First-principles data

We ran r2SCAN on wurtzite-derived Mg2PN3 (-1% uniaxial strain along [001]) and found that its mean atomic volume is 10.7 Å^3/atom. Experiment gives unstrained Mg2PN3 (Cmc21) a volume of 10.87 Å³/atom (diffraction).
When Sc3InN4 [Cmmm, no. 65] (+1.5% biaxial strain in the (001) plane) is calculated with PBEsol, the mean atomic volume is 11.8 Å^3/atom.
We ran PET-OMAD-S (machine-learned potential) on B2 PdCu and found that its mean atomic volume is 13.0 Å^3/atom. Measurements on it find a volume of 13.34 Å³/atom (diffraction).
We ran r2SCAN on NaAg2GaCl6 [R3, no. 146] and found that its mean atomic volume is 22.8 Å^3/atom.
We ran r2SCAN on BaLaIr2Ge2 [P4mm, no. 99] and found that its mean atomic volume is 24.2 Å^3/atom.
When CdLa3O [Pm-3m, no. 221] is calculated with optB88-vdW, the mean atomic volume is 26.2 Å^3/atom.
When stannite-type CuZn2GaSe4 is calculated with HSE06, the mean atomic volume is 22.7 Å^3/atom.
When Cu7Ge [Fm-3m, no. 225] is calculated with GFN1-xTB (tight binding), the mean atomic volume is 14.3 Å^3/atom.